DFT results

Q: What does r²SCAN+U give for Ti$_{2}$MnCl$_{6}$ [C2/c]?
A: The formation energy from the elements is -1.7 eV per atom.

Q: What does DFT-r2SCAN give for monoclinic dilithium carbonate?
A: The density ρ is 2.12 g/cm3, the formation energy ΔE$_{cp}$ relative to the most competing phases is -230 meV per atom and the energy of cohesion is 5.24 eV per atom.
Experimentally, it has a density of 2.11 g/cm³ (273 K).

Q: What does DFT-r2SCAN give for SrZnC$_{2}$O$_{6}$ [I$\bar{4}$2d]?
A: The in-plane strain for the best match to the Ge(001) substrate without symmetry breaking is 0.7 %.

Task: estimate the DFT-HSE06 result for CrMoO3 [R-3].
Answer: calculated minimum vertical gap between the valence and conduction bands 2.60 eV and density ρ 6.28 g/cm3

Task: estimate the DFT-r2SCAN result for AlBa$_{2}$F$_{7}$ [P4/nmm].
Answer: in-plane strain for the best match to the Si(001) substrate without symmetry breaking 0.1 %, minimum coincidence cell area A$_{min}$ on Si(001) (misfit ≤ 2%) 30 Å², misfit strain for the best simple symmetry-preserving match to Si(001) 0.1 % and ε$_{misfit}$ on Si(001) (best simple lattice match) 0.1 %

Q: What does DFT-r2SCAN give for SnNiMn$_{7}$ [P3m1]?
A: The calculated band-gap energy is 0.0 eV.

Task: estimate the r²SCAN+U result for VCrO$_{3}$ [P6$_{3}$/mmc].
Answer: in-plane strain for the best match to the SrTiO$_{3}$(111) substrate without symmetry breaking 0.4 %

Q: What does r²SCAN+U give for O3-lithium chromite?
A: The maximum on-site magnetic moment is 2.41 μ_B, the magnetic polarization J is 0.00 T and the energetic preference for ferromagnetism over the lowest-lying alternative ordering is -45 meV per magnetic atom.
As measured, it has an ordered moment of 2.68 μB (for Cr, give or take 0.13).

Q: What does DFT-PBEsol give for Lu$_{2}$CBr [P6$_{3}$/mmc] (partner: Mg(0001))?
A: The work of adhesion to Mg(0001) (PBEsol) is 1.68 J/m2.

Q: What does DFT-r2SCAN give for wurtzite LiBr [P63mc]?
A: The density ρ is 2.88 g/cm3, the formation energy ΔE$_{cp}$ relative to the most competing phases is -922 meV per atom and the energy of cohesion is 3.20 eV per atom.
Experiment gives LiBr (Fm-3m) a cohesive energy of 149.7 kcal/mol (298 K). Experiment gives LiBr (rock salt, Fm-3m) a density of 3.47 g/cm³ (295 K, X-ray density).

Q: What does DFT-r2SCAN give for SrRaB$_{2}$O$_{5}$ [P4/nbm]?
A: The formation energy from the elements is -2.9 eV per atom.

Task: estimate the DFT-r2SCAN result for BaLi$_{2}$Cl$_{4}$ [I422].
Answer: calculated band-gap energy 5.8 eV

Q: What does DFT-r2SCAN give for Co$_{15}$Ac$_{2}$Br$_{2}$ [P$\bar{3}$]?
A: The density ρ is 7.58 g/cm3, the formation energy ΔE$_{cp}$ relative to the most competing phases is 77 meV per atom, the energy of cohesion is 4.51 eV per atom and the Fermi-level density of states is 0.63 per eV per atom.

Task: estimate the DFT-r2SCAN result for Co$_{7}$Mn$_{4}$Si$_{4}$ [P$\bar{4}$3m].
Answer: in-plane strain for the best match to the Si(111) substrate without symmetry breaking 1.8 %, minimum coincidence cell area A$_{min}$ on Si(111) (misfit ≤ 2%) 51 Å², misfit strain for the best simple symmetry-preserving match to Si(111) 1.8 % and ε$_{misfit}$ on Si(111) (best simple lattice match) 1.8 %

Task: estimate the DFT-r2SCAN result for ZnYPO [R$\bar{3}$m].
Answer: in-plane strain for the best match to the Si(111) substrate without symmetry breaking 0.7 %, minimum coincidence cell area A$_{min}$ on Si(111) (misfit ≤ 2%) 13 Å², misfit strain for the best simple symmetry-preserving match to Si(111) 0.7 % and ε$_{misfit}$ on Si(111) (best simple lattice match) 0.7 %

Task: estimate the DFT-PBE result for FeMn$_{3}$Sr$_{2}$As$_{4}$ [P3m1].
Answer: formation energy from the elements -0.5 eV per atom

Q: What does DFT-r2SCAN give for KLi2F3 [Immm]?
A: The density ρ is 2.68 g/cm3, the formation energy ΔE$_{cp}$ relative to the most competing phases is 10 meV per atom and the energy of cohesion is 4.19 eV per atom.

Task: estimate the DFT-HSE06 result for antifluorite Li2Te [Fm-3m].
Answer: calculated minimum vertical gap between the valence and conduction bands 3.98 eV

Q: What does r²SCAN+U give for WCr$_{3}$O$_{6}$ [R$\bar{3}$]?
A: The maximum on-site magnetic moment is 2.60 μ_B and the magnetic polarization J is 1.34 T.

Q: What does DFT-r2SCAN give for MgBa$_{2}$O$_{2}$Cl$_{2}$ [I4/mmm]?
A: The misfit strain for the best simple symmetry-preserving match to Ge(001) is 5.4 %.

Task: estimate the DFT-r2SCAN result for Co2MnSe3 [I-4m2].
Answer: density ρ 5.07 g/cm3, formation energy ΔE$_{cp}$ relative to the most competing phases 17 meV per atom and energy of cohesion 3.88 eV per atom

Q: What does DFT-r2SCAN give for AlSr$_{2}$BaO$_{4}$F [I4/mcm]?
A: The formation energy from the elements is -3.4 eV per atom.

Task: estimate the DFT-r2SCAN result for Be$_{3}$Co$_{13}$Mn$_{2}$Si$_{2}$ [I4/mmm].
Answer: formation energy from the elements -0.2 eV per atom

Task: estimate the DFT-PBEsol result for B2 zirconium cobalt [Pm$\bar{3}$m].
Answer: calculated band-gap energy 0.0 eV

Task: estimate the DFT-r2SCAN result for β-trilithium antimonide.
Answer: formation energy from the elements -0.7 eV per atom

Task: estimate the DFT-r2SCAN result for Mn7Co6Al7 [P4/mmm].
Answer: density ρ 6.24 g/cm3, energy of cohesion 4.14 eV per atom and Fermi-level density of states 0.41 per eV per atom

Q: What does DFT-HSE06 give for anti-K2NiF4-type Ba$_{4}$Sb$_{2}$O?
A: The calculated minimum vertical gap between the valence and conduction bands is 1.16 eV.

Task: estimate the DFT-r2SCAN result for Co$_{2}$NiMg$_{2}$Se$_{5}$ [P$\bar{4}$m2].
Answer: maximum on-site magnetic moment 2.39 μ_B, magnetic polarization J 0.00 T, magnitude of the spin polarization at the Fermi level 0.0 % and energetic preference for ferromagnetism over the lowest-lying alternative ordering -114 meV per magnetic atom

Task: estimate the DFT-r2SCAN result for ZnThB$_{2}$O$_{6}$ [P$\bar{4}$n2].
Answer: magnetization M 0.0 μB/atom

Task: estimate the r²SCAN+U result for silver iron oxide [I$\bar{4}$2d].
Answer: formation energy from the elements -1.1 eV per atom

Task: estimate the DFT-r2SCAN result for Cr$_{9}$Nd$_{2}$O$_{10}$ [P$\bar{4}$2m] (remark: 4f moments left out; the magnetic order is undecided).
Answer: maximum on-site magnetic moment 2.87 μ_B, magnetic polarization J 0.18 T and energetic preference for ferromagnetism over the lowest-lying alternative ordering -405 meV per magnetic atom

Task: estimate the DFT-PBE result for Fe$_{2}$RaAsP [I4mm].
Answer: V/N 20 Å³ per atom